First-principles data

tetragonal RhSn2 (I4/mcm) by DFT-LDA => V/N 19 Å3/atom; vs observed: volume = 19.37 Å³/atom (diffraction)
2H-tungsten disulfide, under an applied pressure of 6 GPa by HSE06+D3(BJ) => theoretical minimum direct band gap 2.372 eV; vs observed: WS2 (P63/mmc) at ambient pressure: smallest direct gap = 1.97 eV (spectroscopic ellipsometry)
monoclinic As2FO4Tl (C2/m) by r²SCAN (remark: doubtful: it relaxed to a cell whose proportions differ from the given one's by over 8%) => formation energy -1.0 eV/atom
hexagonal S2Se2VW (P-6m2) by DFT-LDA => net magnetic moment μ 0.0 μB/atom